First-principles data

crystal & space group & case & measured & functional & result \\
\hline
L12 Pt3Sn & Pm-3m & - & formation enthalpy = -200 kJ/mol (give or take 0.022, at 298 K, by direct calorimetry) & GGA-PBE & formation energy -0.4 eV/atom \\
zinc-blende ZnSe & F-43m & +0.75% biaxial strain in the (001) plane & unstrained ZnSe (F-43m): volume = 22.55 Å³/atom (diffraction) & GGA-PBE & volume 24 Å³/atom \\
GeSi3 & P3m1 & +1.6% (0001) biaxial strain & - & WC & hole mass (harmonic mean over directions) 0.183 m_e \\
CuAu-ordered InGaP2 & P-4m2 & +3% (001) biaxial strain & - & rev-vdW-DF2 & energy relative to the unstrained cell 12.36 meV/atom; mean in-plane stress, positive in tension 2.795 GPa \\